Simulation summary

formula & symmetry & case & expt. & method & mean atomic volume [Å³/atom] \\
\hline
hexagonal lithium yttrium iodide (LiYI₃) & P6₃22, no. 182 & - & - & r2SCAN+rVV10 & 33.4 \\
rhombohedral intermetallic TiTc₃ & R3̄m, no. 166 & - & - & r²SCAN & 14.5 \\
hexagonal tin telluride & P6₃/mmc, no. 194 & - & SnTe (Fm-3m): volume 31.55 Å³/atom (diffraction) & r2SCAN+rVV10 & 31.9 \\
Li10AuN3 & P-6m2 & - & - & r2SCAN+rVV10 & 12.5 \\
rhombohedral palladium mercury lead sulfide (Pd₃HgPbS₂) & R3̄m, no. 166 & - & - & r²SCAN & 20.2 \\
monoclinic sodium orthonitrate & Cm, no. 8 & - & - & r²SCAN & 11.6 \\
LiTc3Pt2 & P-6m2 & - & - & r²SCAN & 14.2 \\
monoclinic cesium thorate & C2/m, no. 12 & - & - & r²SCAN & 22.4 \\
orthorhombic potassium copper sulfide (KCu₂S₂) & Pnnm, no. 58 & - & - & r²SCAN & 24.0 \\
AlN & P63/mmc & - & AlN (P63mc): volume 10.43 Å³/atom (diffraction) & HSE & 8.3 \\
tetragonal LuZnSiAs & P4/nmm, no. 129 & - & - & r²SCAN & 18.3 \\
CsGaI3 & R-3m & - & - & r2SCAN+rVV10 & 45.7 \\
orthorhombic intermetallic AcNiSn₂ & Cmcm, no. 63 & - & - & r²SCAN & 24.9 \\
BaCa2Ti2H14 & I4/mmm & - & - & r²SCAN & 9.7 \\
TaSeF3 & Cmc21 & - & - & r2SCAN+rVV10 & 18.6 \\
TaNbSe2Cl2 & Pmn21 & - & - & optB86b-vdW & 20.8 \\
Ti4O5 & I4/m & - & - & r2SCAN+rVV10 & 9.9 \\
tetragonal TlPbTe₂Br₂ & P4mm, no. 99 & - & - & r2SCAN+rVV10 & 31.5 \\
hexagonal rhodium silicide & P6̄2m, no. 189 & - & RhSi (P21/c): volume 13.04 Å³/atom (diffraction) & r²SCAN & 15.3 \\
Li12ScF15 & C2/m & - & - & r²SCAN & 8.8 \\
trigonal magnesium zinc tantalum oxide (Mg₅Zn₃Ta₄O₁₈) & P3, no. 143 & without spin polarization & - & r2SCAN+rVV10 & 10.7 \\
tetragonal intermetallic ReTcZn & I4mm, no. 107 & - & - & r²SCAN & 14.1 \\
tetragonal intermetallic LiTaPt₂ & I4/mmm, no. 139 & - & - & r²SCAN & 14.8 \\
orthorhombic strontium thiogallate & Cccm, no. 66 & - & - & r²SCAN & 23.9 \\